Computed values

MgPt5 in Cmmm, No. 65, under uniaxial strain of +0.75% in the [100] direction by DFT-PBEsol -> lowest zone-center optical phonon frequency (negative if imaginary) 93.66 cm^-1
Hf3In in Pm-3n, No. 223, under 6 GPa by SG4 -> lowest zone-center optical phonon frequency (negative if imaginary) 84.96 cm^-1
TaNb3N4O4 in Cm by DFT-PBEsol -> calculated energy band gap 1.80 eV
ZrCu2Hg in Fm-3m, No. 225 by DFT-HSE06 -> lowest zone-center optical phonon frequency (negative if imaginary) 125.5 cm^-1
Zn2STe in P3m1, No. 156, under uniaxial strain of +2% in the [11-20] direction by DFT-PBEsol -> V/N 23.6 Å3/atom
GdTaO4 in P2/c, -2% biaxial strain in the (001) plane by PBEsol+SOC -> net spin moment 1.16 Bohr magnetons per atom; vs experiment: unstrained GdTaO4 (C2/c): saturation moment per atom = 1.147 μB (powder, saturating magnetisation at 2 K and 9 T)
BeHgCdTe3 in Imm2, No. 44 by revPBE0 -> V/N 31.1 Å3/atom
InGa4P3As2 in I-4m2 by DFT-PBEsol -> compression modulus 75 GPa